phase III KNO3 by r2SCAN => ν of the strongest IR band 1373 1/cm, infrared intensity IIR of the strongest IR-active phonon 1826 km/mol, sum of infrared (IR) band intensities 2029 km/mol, highest infrared-active longitudinal optical mode frequency 1465 1/cm
monoclinic Ba2(TeO2)(TeO3) [Pm, no. 6] by HSE06 => ε∞ 3.72, refractive index 1.93, birefringence magnitude 0.099, below-bandgap Fresnel reflectance 0.100, electronic polarisability 21.2 Å³ per formula unit
cubic Sr4Bi6O19 [I23, no. 197], electrons as charge carriers by HSE06 with spin–orbit coupling => Seebeck coefficient (1e+18 cm⁻³ doping, 900 K) -513 μV/K, Seebeck coefficient (1e+19 cm⁻³ doping, 900 K) -317 μV/K, Seebeck coefficient (1e+20 cm⁻³ doping, 900 K) -140 μV/K
SiS2-type BeBr2, 300 K by r2SCAN+rVV10 => median group velocity vg of the heat carriers in the most thermally resistive direction 1.1 km/s, median phonon scattering time for heat-carrying modes in the direction of poorest heat conduction 9.1 ps
tetragonal Nb2RuPtSn2 [I-42d, no. 122] by r2SCAN (remark: signs depend on the cell's orientation) => piezoelectric constant d14 14.1 pC/N, piezoelectric constant d36 16.3 pC/N
triclinic Ba3NbO6 [P1, no. 1] by r2SCAN and HSE06 (remark: signs depend on the cell's orientation) => piezoelectric polarisation per unit strain, e21 0.06 C/m², piezoelectric polarisation per unit strain, e22 -0.53 C/m², piezoelectric polarisation per unit strain, e23 -0.05 C/m², piezoelectric polarisation per unit strain, e24 -0.40 C/m², piezoelectric polarisation per unit strain, e25 0.08 C/m², piezoelectric polarisation per unit strain, e26 0.10 C/m²
trigonal AsTeCl [P3m1, no. 156] by r2SCAN+rVV10 => average self-force constant of As 102 N/m, average self-force constant of Te 109 N/m, average self-force constant of Cl 34 N/m
hexagonal Nd3MnAlS7 [P63, no. 173] by r2SCAN and HSE06 => maximum TSM electromechanical coupling k² 15.6 %, maximum effective transverse piezoelectric stress constant of a clamped thin film 1.16 C/m², maximum piezoelectric energy-harvesting figure of merit (FOM) 6.8 GPa
rhombohedral In6ReO12 [R-3, no. 148] by r2SCAN and HSE06 => ν of the strongest IR band 308 1/cm, infrared intensity IIR of the strongest IR-active phonon 4142 km/mol, sum of infrared (IR) band intensities 18541 km/mol, highest infrared-active longitudinal optical mode frequency 707 1/cm
trigonal NiS2O6F2 [P-3, no. 147] by r2SCAN+U+rVV10 => square root of the c-axis mean-square displacement (MSD) of F at 298 K 0.110 angstrom, F RMS displacement ⊥ c at 298 K 0.152 angstrom
tetragonal Cu6TaNbTe8 [P-4m2, no. 115] by r2SCAN+rVV10 => highest lattice vibrational frequency 267 1/cm, highest zone-centre LO frequency 267 1/cm, mean phonon frequency 135 1/cm, ΘD from the first moment of the phonon DOS 260 K, width of the largest phonon bandgap 36 1/cm, zero-point energy 25.2 meV per atom
monoclinic HgBeTe2 [Cm, no. 8] by r2SCAN+rVV10 and r2SCAN (remark: signs depend on the cell's orientation) => piezoelectric polarisation per unit strain, e31 -0.02 C/m², piezoelectric polarisation per unit strain, e32 -0.13 C/m², piezoelectric polarisation per unit strain, e33 0.08 C/m², piezoelectric polarisation per unit strain, e35 -0.12 C/m²
cubic HfAuIn [F-43m, no. 216] by HSE06 with spin–orbit coupling => 300 K intrinsic carrier concentration 2.1e+15 cm⁻³, 600 K intrinsic carrier concentration 8.2e+17 cm⁻³, 900 K intrinsic carrier concentration 7.8e+18 cm⁻³
delafossite CuAlO2 [R-3m, no. 166] by r2SCAN => total (electronic + ionic) dielectric constant 9.1 [measured: static permittivity 5.5 (single crystal, along c, polarized infrared reflectance)]
monoclinic TlBS3 [P21/c, no. 14] by r2SCAN with spin–orbit coupling => undoped Seebeck coefficient at 900 K in the density-of-states scattering model -388 μV/K
Ca9In3O2 [C2/m] by r2SCAN => Ca-projected mean phonon frequency 158 1/cm, In-projected mean phonon frequency 82 1/cm, O-projected mean phonon frequency 301 1/cm
cubic Cs3(NH3)4F3 [I-43d, no. 220], mobile holes (h⁺) by r2SCAN with spin–orbit coupling (remark: The holes are so heavy that they may hop rather than move in bands, which the calculation assumes) => Seebeck coefficient (1e+18 cm⁻³ doping, 300 K) 755 μV/K, Seebeck coefficient (1e+19 cm⁻³ doping, 300 K) 557 μV/K, Seebeck coefficient (1e+20 cm⁻³ doping, 300 K) 359 μV/K, Seebeck coefficient (1e+21 cm⁻³ doping, 300 K) 167 μV/K
orthorhombic Ca2MgCrN4 [Pmn21, no. 31] by HSE06 => ε∞ 5.07, refractive index 2.25, birefringence magnitude 0.126, below-bandgap Fresnel reflectance 0.148, electronic polarisability 15.8 Å³ per formula unit
orthorhombic CaSnO3 [Imma, no. 74], mobile holes (h⁺) by HSE06 with spin–orbit coupling => Seebeck coefficient (1e+18 cm⁻³ doping, 600 K) 790 μV/K, Seebeck coefficient (1e+19 cm⁻³ doping, 600 K) 592 μV/K, Seebeck coefficient (1e+20 cm⁻³ doping, 600 K) 396 μV/K, Seebeck coefficient (1e+21 cm⁻³ doping, 600 K) 219 μV/K
monoclinic TeO3 [C2/m, no. 12], mobile holes (h⁺) by r2SCAN with spin–orbit coupling => Seebeck coefficient (1e+18 cm⁻³ doping, 900 K) 892 μV/K, Seebeck coefficient (1e+19 cm⁻³ doping, 900 K) 694 μV/K, Seebeck coefficient (1e+20 cm⁻³ doping, 900 K) 496 μV/K, Seebeck coefficient (1e+21 cm⁻³ doping, 900 K) 299 μV/K
monoclinic AgIrCl6 [C2, no. 5] by r2SCAN+rVV10 => average self-force constant of Ag 101 N/m, average self-force constant of Ir 373 N/m, average self-force constant of Cl 97 N/m
orthorhombic BaCaZnBi2 [Cmc21, no. 36] by r2SCAN+rVV10 => upper bound to the double-well depth of the polar distortion 35.4 meV per atom, nonpolar reference energy per atom above the polar state 35.4 meV per atom
rhombohedral Ca6N2Te3 [R-3c, no. 167], 300 K by r2SCAN+rVV10 => cubic anharmonic force as a percentage of the harmonic force at classical thermal displacements 16, percentage of the inverse lifetime of heat-carrying phonons due to four-phonon collisions 5, off-diagonal contribution to lattice thermal conductivity in percent 10
BaCaMgP2 [Cmc21] by r2SCAN and r2SCAN+rVV10 => ε∞ 7.49, lattice contribution to the static dielectric constant 8.97, refractive index 2.74, birefringence magnitude 0.035, below-bandgap Fresnel reflectance 0.216, electronic polarisability 21.4 Å³ per formula unit
hexagonal KAs4O6I [P6/mmm, no. 191], 300 K by r2SCAN+rVV10 => a-axis lattice thermal conductivity of a single 100 nm grain 5.0 W m-1 K-1, lattice thermal conductivity along the b axis within a single 100 nm grain 5.0 W m-1 K-1, lattice thermal conductivity along the c axis within a single 100 nm grain 0.46 W m-1 K-1
YCuSi [P63/mmc] by r2SCAN (remark: without LO-TO splitting) => highest-frequency Γ mode without LO–TO splitting 333 1/cm
monoclinic La2Cu2O5 [C2/m, no. 12], 600 K by r2SCAN => median mean free path of heat-carrying phonons 13 nm, median group velocity of heat-carrying phonons 2.8 km/s, median phonon scattering time for heat-carrying modes 4.1 ps
monoclinic Y2Ag3BiS6 [C2/m, no. 12] by r2SCAN => ε∞ 8.95, lattice contribution to the static dielectric constant 27.2, refractive index 2.99, birefringence magnitude 0.256, below-bandgap Fresnel reflectance 0.249, electronic polarisability 45.2 Å³ per formula unit
hexagonal La4NS3Cl3 [P63mc, no. 186] by r2SCAN => average volume per atom 24.8 Å³/atom
orthorhombic Li3TaO4 [Pmn21, no. 31] by HSE06 => ε∞ 2.90, refractive index 1.70, birefringence magnitude 0.053, below-bandgap Fresnel reflectance 0.067, electronic polarisability 8.26 Å³ per formula unit
tetragonal Hf3Ir5B2 [P4/mbm, no. 127], electrons as charge carriers by r2SCAN with spin–orbit coupling (remark: The undoped crystal's own electrons and holes change the coefficient by 10 μV/K or more up to 10²¹ per cm³ at 300 K, up to 10²¹ at 600 K and up to 10²¹ at 900 K, and the second set's often at heavier doping and lower temperature too. Those values hang on the overlap, and on giving electrons and holes the same relaxation time. r2SCAN can close a real gap. HSE06 gives these bands no gap) => peak thermoelectric power factor per relaxation time at 300 K 0.026 ×10¹⁰ W/(m K² s), peak thermoelectric power factor per relaxation time at 600 K 0.12 ×10¹⁰ W/(m K² s), peak thermoelectric power factor per relaxation time at 900 K 0.60 ×10¹⁰ W/(m K² s)
monoclinic In6Se7 [P21/m, no. 11] by r2SCAN+rVV10 => In a-axis RMS displacement at 298 K 0.137 angstrom, rms displacement of In along the b axis at 298 K 0.128 angstrom, square root of the c-axis mean-square displacement (MSD) of In at 298 K 0.143 angstrom, Se a-axis RMS displacement at 298 K 0.123 angstrom, rms displacement of Se along the b axis at 298 K 0.108 angstrom, square root of the c-axis mean-square displacement (MSD) of Se at 298 K 0.119 angstrom